First-principles data

* AgNO3 in P6_3/m: r2SCAN meta-GGA mean atomic volume 13 Å³/atom; vs observed: AgNO3 (Pbca): volume 12.97 Å³/atom (diffraction)
* ClCs5S2 in P2_1/c: r2SCAN+rVV10 volumetric mass density 4.01 g/cm³, energy relative to the most stable decomposition products 29 meV atom⁻¹, cohesive energy 2.93 eV per atom
* TiFe in Pm-3m: r2SCAN meta-GGA volumetric mass density 6.79 g/cm³, energy relative to the most stable decomposition products -63 meV atom⁻¹, cohesive energy 4.90 eV per atom, total density of states (TDOS) at E_F 0.19 per eV per atom; vs observed: density 6.5 g/cm³ (CsCl type)
* BaMg2Ga2N4 in P4/m: r2SCAN meta-GGA volumetric mass density 5.27 g/cm³, energy relative to the most stable decomposition products -22 meV atom⁻¹, cohesive energy 4.16 eV per atom
* Ba2La2MnO12W2 in R-3m: r2SCAN+U largest local moment 4.10 Bohr magnetons, μ_0M 0.00 T, min(E_non-FM) − E_FM -4 meV per magnetic atom
* Co4SnZr3 in I4_1/amd: r2SCAN meta-GGA largest local moment 1.39 Bohr magnetons, μ_0M 0.36 T, magnitude of the spin polarisation of the Fermi-level density of states 96 %, min(E_non-FM) − E_FM 99 meV per magnetic atom
* Heusler MgNi2Sb: DFT (PBE) bulk modulus 109 GPa
* Y2BiAs in R-3m: the RPA on formation and cohesion (on PBEsol's orbitals) (remark: from grey As) formation energy E_f at the RPA level -1.39 eV per atom
* B2CoGeO6 in R-3, double counting: following, kelvin: 1200: PBEsol+DMFT at 1200 K, paramagnetic DMFT spectral gap in the paramagnetic state 3.5 eV, maximum persistent local magnetic moment along one axis in the paramagnetic state (DMFT) 2.9 Bohr magnetons, maximum DMFT instantaneous local moment √⟨m_z²⟩ 2.92 Bohr magnetons
* Ruddlesden-Popper Ba2S4Zr: r2SCAN+rVV10 net spin moment 0.0 Bohr magnetons per atom
* GaO6Pb2Ta in Fm-3m: r2SCAN meta-GGA ΔE_f -2.1 eV per atom
* PdCrCl6 in R3: r2SCAN+U ΔE_f -1.0 eV per atom
* AlLi6P3 in I-4m2: LAK volumetric mass density 1.81 g/cm³
* FeIO6Rb in C2: r2SCAN+U (remark: the magnetic order is undecided) net spin moment 0.4 Bohr magnetons per atom
* MoPt3 in Pm-3m: DFT (PBE) mean atomic volume 16 Å³/atom
* Sr3CuFe2O8 in Pmmm: r2SCAN meta-GGA net spin moment 0.0 Bohr magnetons per atom
* Lu3AlO6 in Cmc21: DFT (PBE) ΔE_f -3.4 eV per atom
* BaNiO3 in Pm-3m: r2SCAN+U largest local moment 1.26 Bohr magnetons, μ_0M 0.00 T, magnitude of the spin polarisation of the Fermi-level density of states 100 %, min(E_non-FM) − E_FM 211 meV per magnetic atom
* AlNaSi in P4/nmm: DFT (PBE) net spin moment 0.0 Bohr magnetons per atom
* RbS2Sb in C2/c: DFT (PBE) net spin moment 0.0 Bohr magnetons per atom
* honeycomb-ordered Na3Ni2O6Sb: HSE06 hybrid DFT computed lowest direct bandgap 4.19 eV
* Co2O5Sr2 in Pmmm: r2SCAN+U net spin moment 0.0 Bohr magnetons per atom
* LaYO3 in R3c, compare: mixture: PBEsol against the same mixture E(compound) − E(competing-phase mixture) in PBEsol 34 meV atom⁻¹
* BF6Rb3 in Fm-3m: DFT (PBE) mean atomic volume 16 Å³/atom
* NO2Ta2 in P-3m1: r2SCAN+rVV10 ΔE_f -2.0 eV per atom
* Li6Mg4O7 in R-3m: r2SCAN meta-GGA mean atomic volume 9 Å³/atom
* F3K2MoNaO3 in P4_2nm: r2SCAN meta-GGA net spin moment 0.0 Bohr magnetons per atom
* Ca2RuH6 in Fm-3m: DFT (PBE) volumetric mass density 3.31 g/cm³, energy relative to the most stable decomposition products -230 meV atom⁻¹, cohesive energy 3.29 eV per atom; vs observed: density 3.32 g/cm³ (fluorite-type metal lattice)
* GdReO4I2 in C2221: r2SCAN meta-GGA largest local moment 6.92 Bohr magnetons, μ_0M 0.00 T, min(E_non-FM) − E_FM -1 meV per magnetic atom
* Br2InNa in Cmcm: r2SCAN+rVV10 net spin moment 0.0 Bohr magnetons per atom
* FeMnO4 in Cmmm: r2SCAN+U largest local moment 3.56 Bohr magnetons, μ_0M 0.00 T, magnitude of the spin polarisation of the Fermi-level density of states 0.0 %, min(E_non-FM) − E_FM -13.4 meV per magnetic atom
* Ag3Au5S4 in P-1: r2SCAN+rVV10 ΔE_f -0.1 eV per atom